DFT results

Q: What does PBEsol give for B2 BeNi (ε_biax = -1.6% in the (001) plane)?
A: The electronic density of states near the Fermi level (within about 0.2 eV) is 0.384 states/eV per atom, the average band velocity magnitude at EF is 5.445 10⁵ m/s and the average of the two in-plane principal stresses (tension taken as positive) is -1.756 GPa.

Q: What does PBE give for C₂TaW in P4/mmm?
A: The electronic density of states near the Fermi level (within about 0.2 eV) is 0.406 states/eV per atom, the average band velocity magnitude at EF is 8.293 10⁵ m/s, the G_VRH is 203.7 GPa, the Hill-averaged Young's modulus is 510.4 GPa, the elastic tensor component C11 is 598.2 GPa and the elastic tensor component C12 is 269.6 GPa.

Task: estimate the r2SCAN result for AlIrNiPt in R3m.
Answer: electronic density of states near the Fermi level (within about 0.2 eV) 0.917 states/eV per atom

Q: What does LAK give for HfZrN2 in P-6m2 (+2.4% biaxial strain in the (0001) plane)?
A: The electronic density of states near the Fermi level (within about 0.2 eV) is 0.241 states/eV per atom, the strain energy per atom is 25.51 meV per atom and the average of the two in-plane principal stresses (tension taken as positive) is 13.81 GPa.

Task: estimate the PBE+D3(BJ) result for HfTe2 in P-3m1 (+3.6% biaxial strain in the (0001) plane, other dimensions held).
Answer: electronic density of states near the Fermi level (within about 0.2 eV) 0.229 states/eV per atom, average band velocity magnitude at EF 3.952 10⁵ m/s, strain energy per atom 19.49 meV per atom and average of the two in-plane principal stresses (tension taken as positive) 2.883 GPa

Q: What does optB86b-vdW give for HfSi₄Ti₃ in Pm (ε_biax = -2% in the (001) plane)?
A: The electronic density of states near the Fermi level (within about 0.2 eV) is 0.307 states/eV per atom.

Task: estimate the PBEsol result for C₅HfTi₃W in R3m.
Answer: electronic density of states near the Fermi level (within about 0.2 eV) 0.236 states/eV per atom

Task: estimate the TPSS result for BaCs₂S₄Zr in P3̄m1.
Answer: electronic density of states near the Fermi level (within about 0.2 eV) 0.965 states/eV per atom

Q: What does AM05 give for B2 LuAu in Pm-3m?
A: The electronic density of states near the Fermi level (within about 0.2 eV) is 0.479 states/eV per atom and the average band velocity magnitude at EF is 7.196 10⁵ m/s.

Task: estimate the LDA result for δ-NW in P6̄m2.
Answer: electronic density of states near the Fermi level (within about 0.2 eV) 0.488 states/eV per atom and average band velocity magnitude at EF 7.346 10⁵ m/s

Q: What does r2SCAN give for PPbSY in P4/mmm?
A: The electronic density of states near the Fermi level (within about 0.2 eV) is 0.041 states/eV per atom.

Q: What does LDA give for Ta3W4Ag in Pm (at 15 GPa)?
A: The electronic density of states near the Fermi level (within about 0.2 eV) is 0.642 states/eV per atom.

Q: What does LDA give for TiSeTe in P3m1?
A: The electronic density of states near the Fermi level (within about 0.2 eV) is 0.418 states/eV per atom, the G_VRH is 29.08 GPa, the Hill-averaged Young's modulus is 72.54 GPa, the elastic tensor component C11 is 111.3 GPa, the elastic tensor component C12 is 32.00 GPa and the elastic tensor component C13 is 23.00 GPa.

Task: estimate the PBEsol result for N₂NbZr in P6̄m2 (ε_biax = -1% in the (0001) plane).
Answer: electronic density of states near the Fermi level (within about 0.2 eV) 0.344 states/eV per atom, average band velocity magnitude at EF 4.488 10⁵ m/s, strain energy per atom 4.617 meV per atom and average of the two in-plane principal stresses (tension taken as positive) -6.650 GPa

Q: What does PBE give for MnRhNiGe in F-43m (on the lattice of MnRhNiSn)?
A: The electronic density of states near the Fermi level (within about 0.2 eV) is 0.919 states/eV per atom, the average band velocity magnitude at EF is 3.252 10⁵ m/s, the spin polarisation in the vicinity of the Fermi level is -35.32 % and the maximum local spin moment is 3.624 μ_B.

Q: What does LDA give for CsCl-type CaPd in Pm-3m?
A: The electronic density of states near the Fermi level (within about 0.2 eV) is 0.390 states/eV per atom.

Task: estimate the PBE result for LuNi₂ Laves phase (uniaxial strain ∥ [001]: +0.8%).
Answer: electronic density of states near the Fermi level (within about 0.2 eV) 0.684 states/eV per atom, strain energy per atom 0.275 meV per atom and applied uniaxial stress (σ > 0 for tension) 0.899 GPa

Task: estimate the AM05 result for NiRu in R3̄m (ε_biax = -0.75% in the (0001) plane).
Answer: electronic density of states near the Fermi level (within about 0.2 eV) 1.382 states/eV per atom and average band velocity magnitude at EF 3.534 10⁵ m/s

Task: estimate the PBE result for GaInNSb in R3m.
Answer: electronic density of states near the Fermi level (within about 0.2 eV) 0.233 states/eV per atom

Task: estimate the PBE+D3(BJ) result for S₂W in P3̄m1.
Answer: electronic density of states near the Fermi level (within about 0.2 eV) 0.390 states/eV per atom, G_VRH 41.21 GPa, Hill-averaged Young's modulus 99.89 GPa, energy relative to the 2H phase 291.2 meV per atom and Hill-averaged Poisson ratio 0.212
Experimentally, S2W (P63/mmc) has a Young's modulus of 302.4 GPa (monolayer).

Q: What does PBEsol give for GePd₂Si in P2₁/m (+4.5% shear, axes [001] and [100])?
A: The electronic density of states near the Fermi level (within about 0.2 eV) is 0.289 states/eV per atom, the strain energy per atom is 9.078 meV per atom and the τ is 4.288 GPa.

Q: What does r2SCAN give for famatinite-type AsCu₃Se₄ (uniaxial strain ∥ [001]: -0.75%)?
A: The electronic density of states near the Fermi level (within about 0.2 eV) is 0.282 states/eV per atom.

Task: estimate the PBE result for B20 MnSi.
Answer: electronic density of states near the Fermi level (within about 0.2 eV) 0.620 states/eV per atom, spin polarisation in the vicinity of the Fermi level -49.09 % and maximum local spin moment 1.004 μ_B
When it is measured, the ordered moment is 0.4 μB (cubic B20, for Mn, 0 K).

Task: estimate the rVV10 result for C₅Hf₂Ta₃ in C2/m (same cell size and shape as Ti₂Ta₃C₅).
Answer: electronic density of states near the Fermi level (within about 0.2 eV) 0.250 states/eV per atom